Calculated properties

According to DFT (PBEsol), Rb₂SiSe₃ in P-1 has a S-wave velocity of the polycrystalline material of 1.199 km s⁻¹ and a Debye temperature ΘD from the average sound velocity of 125.0 K.

According to MS0, AgPN₂ in I-42d has an atomic volume of 11.0 Å^3/atom.

According to DFT (PBEsol), PtCaSi₂ in P6₃/mmc has a formation energy from the elements of -0.78 eV/atom.

At the DFT (r2SCAN) level, HgCs₂ClBr₃ in Immm shows a computed band gap of 1.60 eV.

According to sX-LDA, Sn₄S₇Se in R3m (at 6 GPa) has a computed band gap of 1.16 eV.

At the DFT (PBEsol) level, AlCdSbS in R3m shows an atomic volume of 26.9 Å^3/atom.

According to r²SCAN+rVV10, RuLa₂Ca₂ in P4/mmm has an atomic volume of 35.5 Å^3/atom.

According to optPBE-vdW, V3Cr in P4/mmm (on the lattice of Ta3Cr) (remark: doubtful) has a minimum optical phonon frequency ω_min at the Γ point (imaginary modes negative) of 105.6 cm⁻¹.

At the DFT (PBEsol) level, Ba2SnGe in Amm2 shows a minimum optical phonon frequency ω_min at the Γ point (imaginary modes negative) of 64.91 cm⁻¹.

According to SOGGA, SnSb₂S₂Te₂ in R3m (uniaxially strained by +0.8% along [1-100]) (remark: doubtful: the gap is so narrow that the bands may be crossed or inverted) has a computed Eg (direct) of 0.047 eV.

According to DFT (r2SCAN), CaBa₂Se₃ in P-3m1 has a computed Eg (direct) of 2.718 eV.

At the r²SCAN+D3(BJ)-ATM level, WMoTa₁₀ in C2/m (ε_biax = +1.5% in the (001) plane, all other strains zero) shows a computed band gap of 0.00 eV.

At the hybrid DFT (HSE06) level, CaPd2Sn in R-3m (remark: without LO-TO splitting) shows a highest phonon wavenumber at q = 0 (without LO–TO splitting) of 215 cm⁻¹.

According to MACE-MPA-0 (machine-learned potential), Co₄MoTi₅ in P4/mmm (+0.75% equibiaxial strain in (110)) has a strain-induced change in total energy of 0.934 meV per atom and an average in-plane stress (σxx + σyy)/2 (tensile > 0) of 1.429 GPa.

At the DFT (PBEsol) level, Li₇P in Fm-3m shows a minimum optical phonon frequency ω_min at the Γ point (imaginary modes negative) of -66.23 cm⁻¹.

At the DFT (r2SCAN) level, InLi₂Cl₃ in Immm shows a relative permittivity εr (electronic contribution, averaged over directions) of 3.610 and a static refractive index n(0) averaged over directions of 1.900.

At the DFT (r2SCAN) level, ramsdellite TiO2 in Pnma (+2.4% biaxial strain in the (100) plane, other dimensions held) shows a strain-induced change in total energy of 10.97 meV per atom and an average in-plane stress (σxx + σyy)/2 (tensile > 0) of 6.094 GPa.

At the rVV10 level, Mg2VI6 in P-31m (remark: doubtful) shows a directionally averaged hole effective mass (harmonic mean) of 2.107 m0.

At the r²SCAN0+SOC level, Zn8S6TeSe in Pm shows a computed band gap of 3.80 eV.

According to HSE06+BSE, zinc-blende MgSe in F-43m (+1% biaxial strain in the (110) plane) has a real part of the complex refractive index at 589 nm with excitonic effects of 2.455. As measured, unstrained MgSe (phase not stated) has a refractive index of 2.42 (at 589 nm).

According to HSE12+SOC, Bi₄O₇ in P-1 (-2% equibiaxial strain in (001)) has a computed band gap of 2.45 eV. In experiments on unstrained Bi4O7 (P-1), the band gap is 1.89 eV (optical gap quoted from earlier work).

At the HSE12s level, ZnSrBaGe in Amm2 (keeping the BaSrSnGe lattice) shows a computed band gap of 0.00 eV.

At the r²SCAN-L level, Tl₂MgSe₄ in P-42m shows a formation energy from the elements of -0.54 eV/atom.

At the DFT (r2SCAN) level, copper(I) tetracyanoborate in P-43m (ε_biax = +2.4% in the (111) plane, all other strains zero) shows a strain-induced change in total energy of 7.568 meV per atom and an average in-plane stress (σxx + σyy)/2 (tensile > 0) of 3.073 GPa.

At the DFT (PBEsol) level, Zn₆Ti₂Sc in P6/mmm shows an atomic volume of 15.2 Å^3/atom.

At the rSCAN level, InPdTiMg in F-43m (keeping the MgScPdIn lattice) shows a density of electronic states g(E) within roughly 0.2 eV on either side of the Fermi level of 0.551 states/eV per atom and a mean Fermi velocity ⟨vF⟩ of 3.850 10⁵ m/s.

At the DFT (PBEsol) level, B2 PdMn (+1.2% equibiaxial strain in (001)) (remark: not the ground state) shows a density of electronic states g(E) within roughly 0.2 eV on either side of the Fermi level of 0.520 states/eV per atom, a spin polarization near the Fermi level of -51.04 %, a maximum spin magnetic moment on a single atom of 3.955 Bohr magnetons and an average in-plane stress (σxx + σyy)/2 (tensile > 0) of -1.214 GPa. In experiments on unstrained PdMn (CuAuI type, P4/mmm), the ordered moment is 4.4 μB (for Mn, 298 K, neutron diffraction).

According to DFT (r2SCAN), Zn₂SrGe₂ in P-3m1 has a phonon-induced electrical resistivity parallel to the basal plane at 300 K of 26.41 μΩ·cm, a c-axis electron-phonon resistivity at 300 K of 68.71 μΩ·cm, an electron-phonon coupling constant λ of 0.618 and a conduction-electron mean free path at 300 K of 5.095 nm. In the lab, Zn2SrGe2 (I4/mmm) shows a resistivity of 53.6 μΩ cm (single crystal, in the basal plane, 295 K, four-probe).

At the DFT (r2SCAN) level, InAlK₂O₄ in P2/m shows a minimum optical phonon frequency ω_min at the Γ point (imaginary modes negative) of 115.6 cm⁻¹, a relative permittivity εr (electronic contribution, averaged over directions) of 3.333 and a static refractive index n(0) averaged over directions of 1.826.

At the vdW-DF2 level, Cd₂SeS in P-4m2 shows an atomic volume of 30.1 Å^3/atom.

According to hybrid DFT (HSE06), Sn₂CuCo in I-4m2 has a computed band gap of 0.00 eV.

According to r²SCAN+SOC, LaTiBN in P4/nmm has a density of electronic states g(E) within roughly 0.2 eV on either side of the Fermi level of 0.486 states/eV per atom, a maximum spin magnetic moment on a single atom of 1.027 Bohr magnetons and a magnitude of the largest atomic orbital magnetic moment of 0.011 Bohr magnetons.